Calculated properties

At the BEEF-vdW level, MnGa₄ (Im3̄m) shows a mean atomic volume of 18.1 Å^3/atom.
In experiments on BaZnOS (Cmcm), the volume is 19.47 Å³/atom (240 K, diffraction). According to revPBE, BaZnOS (Cmcm) has a mean atomic volume of 20.6 Å^3/atom.
When Pt2Si (I4/mmm) is measured, the volume is 15.49 Å³/atom (diffraction). At the r2SCAN meta-GGA level, tetragonal diplatinum silicide shows a mean atomic volume of 15.5 Å^3/atom.
As measured, Be2C (Fm-3m) has a volume of 6.77 Å³/atom (diffraction). At the HSE06 hybrid DFT level, Be2C (Fm-3m) shows a mean atomic volume of 6.7 Å^3/atom.
At the HSE06+D3 level, 1T-vanadous chloride shows a mean atomic volume of 20.6 Å^3/atom.
Experimentally, Bi12GeO20 (I23) has a volume of 15.82 Å³/atom (diffraction). According to DFT (PBE), Bi12GeO20 (I23) has a mean atomic volume of 16.7 Å^3/atom.
At the r2SCAN+D3 level, Zr₅Sn₃ (P6₃/mcm) shows a mean atomic volume of 22.4 Å^3/atom.
Measurements on Ba2SmInTe5 (Cmc21) find a volume of 35.76 Å³/atom (153 K, diffraction). At the HSEsol level, Ba₂SmInTe₅ (Cmc2₁) shows a mean atomic volume of 35.7 Å^3/atom.